Relaxed structures from a DFT study of interstitial Ta in TiO2 (I41/amd)

They can include metastable forms and reference structures, such as a clean host or a free molecule. Learned potentials proposed many of the starting structures, and made any amorphous part.

A periodic cell (O48TaTi24, charge +1), relaxed in DD-RSH-CAM with forces of up to 0.26 eV/Å left:
73
Lattice="0 0 9.58 -7.5551 7.5551 0 -9.4438 -1.8888 4.79" pbc="T T T"
Ti -3.747 2.851 1.198
Ti -7.458 6.681 1.214
O -9.462 6.504 1.531
O -5.617 2.788 1.645
O -7.598 6.641 3.148
O -7.565 2.79 3.161
O -3.768 2.844 3.185
O -11.322 6.641 3.163
Ti -5.691 -0.94 3.614
Ti -5.64 2.823 3.618
Ti -9.423 2.739 3.657
Ti -9.466 6.705 3.662
O -9.447 0.93 4.003
O -5.662 0.946 4.031
O -1.89 0.962 4.008
O -13.19 4.732 4.002
O -9.437 4.725 4.01
O -5.695 4.715 4.002
O -9.434 2.819 5.537
O -9.46 6.627 5.542
O -9.466 -0.911 5.574
O -5.661 -0.936 5.562
O -13.232 2.847 5.554
O -5.686 2.827 5.562
Ti -9.443 4.725 5.848
Ti -9.43 0.917 6.019
Ti -5.667 0.944 5.995
Ti -1.907 0.98 6.018
Ti -13.218 4.73 5.954
Ti -5.67 4.715 5.962
O -7.556 0.944 6.421
O -11.323 0.98 6.424
O -3.782 0.954 6.418
O -11.291 4.726 6.364
O -7.6 4.724 6.367
O -15.104 4.793 6.378
O -13.335 4.698 7.897
O -5.558 4.749 7.9
O -9.438 0.949 7.954
O -5.67 0.944 7.957
O -1.901 0.937 7.956
Ti -11.474 4.736 8.32
O -9.448 4.721 8.271
Ti -7.419 4.701 8.326
Ti -7.543 0.942 8.385
Ti -3.781 0.938 8.388
Ti -11.33 0.994 8.376
Ti -15.135 4.725 8.393
O -7.574 -0.948 8.827
O -11.34 2.818 8.823
O -7.515 2.802 8.838
O -3.759 2.842 8.821
O -11.378 6.64 8.829
O -7.557 6.627 8.831
Ta -9.456 4.734 10.178
O -15.107 4.709 10.346
O -11.312 0.917 10.364
O -7.571 0.916 10.373
O -3.768 0.979 10.365
O -11.49 4.728 10.498
O -7.427 4.717 10.502
Ti -7.586 -0.964 10.783
Ti -7.427 2.743 10.798
Ti -11.429 2.776 10.79
Ti -11.453 6.692 10.795
O -9.419 2.963 11.106
O -9.456 -0.97 11.217
O -5.721 -0.885 11.231
O -13.232 2.762 11.168
O -11.29 2.818 12.724
O -7.569 -0.967 12.772
Ti -9.444 -0.995 13.165
Ti -13.195 2.821 13.18
